Compound  Space group  System  measured  Functional  Result
Sn6STe5  P-3m1  -4.5% isotropic strain within the (10-10) plane  -  HSE  mean atomic volume 29.1 A^3/atom
VCr3Se5S  P1  -  -  HISS  total magnetic moment per atom 1.10 μB/atom
Cu4Si  Im-3m  -  -  GGA-PBEsol  bulk modulus B0 111 GPa
In2ZnGeO6  R3  -  -  MACE-MPA-0 (machine-learned potential)  bulk modulus B0 99 GPa
Cu5Al  F-43m  -  -  MACE-MPA-0 (machine-learned potential)  bulk modulus B0 115 GPa
GaNaO2  I-42d  -  GaNaO2 (Pna21): volume 13.12 Å³/atom (diffraction)  HSE  mean atomic volume 13.0 A^3/atom
GaHgI4  P-1  -  -  RS-DDH  calculated lowest direct bandgap 3.254 eV
B20 NiSi  P213  -2.4% strain applied along the [001] axis  -  r²SCAN  D(E) averaged from about 0.2 eV below to about 0.2 eV above EF 0.281 states/eV per atom; energy relative to the unstrained structure 1.503 meV per atom; uniaxial tensile stress (negative in compression) -1.678 GPa